Computed values

ordered MoS0.5Se1.5 [P3m1], +0.75% (0001) biaxial strain / GW (G₀W₀@PBE) / theoretical minimum direct band gap 1.586 eV
Ga4N3P [P-6m2] / HSE06@PBE / theoretical minimum direct band gap 0.919 eV
CaO6PbTi2 [P4/mmm] / revPBE / theoretical minimum direct band gap 1.985 eV
Pb3S2Se [I4/mmm], uniaxial ε_[001] = +1.5%, ε_⊥ = 0 / PBE / theoretical minimum direct band gap 0.424 eV
BiLiO3 [R-3c], pressure: 5 GPa / PBE0@PBE / theoretical minimum direct band gap 2.752 eV; vs observed: BiLiO3 (Pccn) at ambient pressure: optical gap = 1.7 eV (diffuse reflectance)
LaO3Y [P3m1] / HSE06@PBE (remark: doubtful) / theoretical minimum direct band gap 5.917 eV
Hf2Mg3O7 [Cmc2_1] / HSEsol / theoretical minimum direct band gap 6.136 eV
ordered MoS1.5Te0.5 [Imm2] / PBE+D3(BJ) / theoretical minimum direct band gap 0.661 eV
I6Pb2Zn [P3m1], in the unit cell of Pb2CdI6 / HSE06@PBE / theoretical minimum direct band gap 2.314 eV
CaGaGeH [P3m1] / WC / theoretical minimum direct band gap 0.662 eV
HfNiSi [F-43m], pressure: 16 GPa / HSE06 / theoretical minimum direct band gap 1.552 eV
SSeW [P-6m2] / GW (G₀W₀@LDA) (remark: doubtful) / theoretical minimum direct band gap 1.525 eV; vs observed: SSeW (alloy, P63/mmc): optical gap = 1.77 eV (1 layer, micro-photoluminescence peak)
La2ScAlO6 [C2/m], +3% biaxial strain in the (100) plane, other dimensions held / r2SCAN / theoretical minimum direct band gap 4.375 eV
GeO6S2 [P2_1/c], in the unit cell of GeSe2O6 / mBJ / theoretical minimum direct band gap 4.402 eV
GaO6Sc3 [R3] / PBE0 / theoretical minimum direct band gap 7.088 eV
BP, nanosheet / WC / theoretical minimum direct band gap 0.887 eV
GaSe, sheet / HSEsol / theoretical minimum direct band gap 3.096 eV
CSi [R-3m] / GLLB-SC / theoretical minimum direct band gap 2.122 eV; vs observed: CSi (3C, F-43m): smallest direct gap = 6.0 eV (298 K)
Li8O6Zr [R-3], pressure: 9 GPa / HSE06@PBE / theoretical minimum direct band gap 7.432 eV
β-N4Si3 / HSE06@PBE / theoretical minimum direct band gap 6.033 eV; vs observed: N4Si3 (Fd-3m): band gap = 4.85 eV (powder, soft X-ray emission and absorption)
ordered GeS0.5Se0.5 [Pmc2_1], (001) plane strained biaxially by +3%, remaining dimensions unchanged / PBE0@PBE / theoretical minimum direct band gap 2.467 eV; vs observed: unstrained GeS0.5Se0.5 (alloy, Pnma): smallest direct gap = 1.38 eV (polarised absorption and photoreflectance)
S7SeSn3Ti [P3m1] / r²SCAN+rVV10 / theoretical minimum direct band gap 0.412 eV
4H-ZnS [P63mc] / RPBE / theoretical minimum direct band gap 2.091 eV; vs observed: band gap = 3.85 eV (4H)
LaScO3 [P3m1], at 8 GPa / HSE06 / theoretical minimum direct band gap 5.474 eV; vs observed: LaScO3 (Pnma) at ambient pressure: band gap = 6.0 eV (onset of optical conductivity)
tetragonal O3PbTi / GW (G₀W₀@PBE) / theoretical minimum direct band gap 3.781 eV
ordered W0.75Mo0.25Se2 [P-6m2] / PBE0@PBE / theoretical minimum direct band gap 2.533 eV
rock-salt BaSe [Fm-3m], -0.75% biaxial strain in the (001) plane / WC / theoretical minimum direct band gap 2.013 eV; vs observed: unstrained BaSe (NaCl type, Fm-3m): smallest direct gap = 3.66 eV (single crystal, 2 K, direct gap at X point)
BeMgO2 [P3m1], uniaxial ε_[1-100] = +1.5%, ε_⊥ = 0 / LDA / theoretical minimum direct band gap 4.660 eV
ordered Zr0.5Ti0.5O2 [P-4m2], pressure: 4 GPa / HSE06 / theoretical minimum direct band gap 4.053 eV; vs observed: Zr0.5Ti0.5O2 (alloy, Pbcn) at ambient pressure: band gap = 3.65 eV (diffuse reflectance at room temperature)
O2Zr [C2/m] / optB88-vdW / theoretical minimum direct band gap 4.474 eV; vs observed: O2Zr (monoclinic, P21/c): smallest direct gap = 5.3 eV (electron energy loss spectroscopy)
PtS4Sn, nanosheet, strained +1% along both in-plane axes / HSE06 / theoretical minimum direct band gap 2.635 eV
O6SnSr2Ti [I4/m] / B3LYP / theoretical minimum direct band gap 4.669 eV